Simulation summary

| compound | symmetry | system | measured | method | remark | result |
|---|---|---|---|---|---|---|
| C$_{3}$Si | No. 51 | +3% biaxial strain in the (001) plane | - | GFN1-xTB (tight binding) | - | calculated smallest direct gap 1.878 eV |
| C$_{6}$H$_{4}$Br$_{2}$O$_{2}$Se | No. 7 | - | - | DSH | - | calculated smallest direct gap 5.799 eV |
| orthorhombic tridymite (silicon(IV) oxide) | No. 20 | +0.8% biaxial strain in the (010) plane | unstrained SiO2 (P42/mnm): optical gap 8.75 eV (single crystal, 290 K, optical absorption threshold) | HSE06 hybrid DFT | - | calculated smallest direct gap 7.386 eV; energy relative to the unstrained cell 0.011 meV/atom; mean in-plane stress, positive in tension 0.318 GPa |
| CrInO$_{4}$ | No. 164 | on the lattice of MoInO4 | - | mBEEF | - | calculated smallest direct gap 2.926 eV |
| Ca$_{3}$Sc$_{2}$O$_{6}$ | No. 139 | on the lattice of Sr3Sc2O6 | - | HSE06 hybrid DFT | - | calculated smallest direct gap 4.134 eV |
| Rb3K3Cd6AsP5 | P31m | - | - | SCAN0 | - | calculated smallest direct gap 1.609 eV |
| LiGaGeSe$_{4}$ | No. 82 | - | - | r2SCANh | - | calculated smallest direct gap 3.021 eV |
| C$_{10}$H$_{10}$Cl$_{2}$N$_{2}$Pd | No. 12 | - | - | HSE06 hybrid DFT | - | calculated smallest direct gap 3.944 eV |
| LuNbS4 | C2/c | - | - | HSE06 hybrid DFT | - | calculated smallest direct gap 1.147 eV |
| Pb$_{3}$Be$_{3}$S$_{2}$Se$_{4}$ | No. 8 | +1.5% uniaxial strain along [010], other dimensions held | - | HSE06 hybrid DFT | - | calculated smallest direct gap 1.997 eV; median energy of the optical transitions 5.236 eV |
| Cd$_{2}$AlBiO$_{6}$ | No. 146 | on the lattice of Cd2GaBiO6 | - | HSE06 hybrid DFT | - | calculated smallest direct gap 1.656 eV |
| α-V2O5 | Pmmn | +3% shear strain between [001] and [010] | unstrained V2O5 (Pmmn): smallest direct gap 2.3 eV (powder, diffuse reflectance) | DFT-LDA | - | calculated smallest direct gap 1.905 eV |
| Si$_{2}$H$_{2}$Cl$_{4}$ | No. 14 | on the lattice of Ge2H2Cl4 | - | B3PW91 | - | calculated smallest direct gap 6.167 eV |
| Na$_{4}$Co$_{3}$IrTe$_{8}$ | No. 166 | on the lattice of Ag4Co3IrTe8 | - | r2SCAN meta-GGA | doubtful: the gap is so narrow that the bands may be crossed or inverted | calculated smallest direct gap 0.608 eV |
| PbSnMgSe$_{3}$ | No. 44 | - | - | GW (G0W0 from r2SCAN) | - | calculated smallest direct gap 1.294 eV |
| Cs2SnF2Br4 | C2/m | - | - | HSE06 hybrid DFT | - | calculated smallest direct gap 3.764 eV |
| TiSi$_{3}$O$_{8}$ | No. 10 | - | - | SCAN | - | calculated smallest direct gap 1.587 eV |
| ordered K$_{2}$LiAl$_{0.5}$Ga$_{0.5}$P$_{2}$ | No. 23 | +0.75% biaxial strain in the (001) plane | - | HSE06 hybrid DFT | - | calculated smallest direct gap 2.604 eV; energy relative to the unstrained cell 0.462 meV/atom; mean in-plane stress, positive in tension 0.481 GPa |
| C$_{5}$FeSe$_{5}$ | No. 15 | +1% biaxial strain in the (100) plane | - | rVV10 | - | calculated smallest direct gap 1.528 eV |
| ordered MgSn$_{0.5}$Si$_{0.5}$As$_{2}$ | No. 82 | - | - | DD-RSH-CAM | - | calculated smallest direct gap 1.775 eV; median energy of the optical transitions 4.442 eV |
| H$_{2}$ZnF$_{4}$ | No. 12 | - | - | PBEsol+D3 | - | calculated smallest direct gap 4.394 eV |
| xenon(IV) fluoride (XeF$_{4}$) | No. 87 | at 4 GPa | - | GW (G0W0 from PBEsol) | - | calculated smallest direct gap 6.742 eV |
| SrAuO$_{2}$ | No. 65 | - | - | HSE06 hybrid DFT | doubtful | calculated smallest direct gap 0.527 eV |
| lithium aluminium oxide (LiAlO$_{2}$) | No. 194 | at 4 GPa | - | HSE06 hybrid DFT | - | calculated smallest direct gap 5.811 eV; hole mass (harmonic mean over directions) 1.229 m_e |